{"formula": "rhombohedral TiMo4", "sg": "#166", "xc": "r²SCAN", "remark": "without LO-TO splitting", "highest Γ-point phonon frequency [1/cm]": 283}
{"formula": "tetragonal Ga2GeSe", "sg": "#122", "case": "at the lattice parameters of Ga2GeS", "xc": "DD-r²SCANH", "calculated direct gap Eg,dir [eV]": 1.720}
{"formula": "GePb2Si2C4Sn", "sg": "P1", "case": "-0.5% uniaxial strain along [001]", "xc": "PET-MAD-S 1.6 (machine-learned potential)", "wavenumber of the lowest-lying optical phonon at the Brillouin zone centre (negative if imaginary) [1/cm]": 85.36}
{"formula": "orthorhombic PdGa", "sg": "#62", "xc": "PET-MAD-S 1.6 (machine-learned potential)", "cell volume per atom [Å3/atom]": 15.3, "measured": "PdGa (P213): volume = 14.68 Å³/atom (295 K, diffraction)"}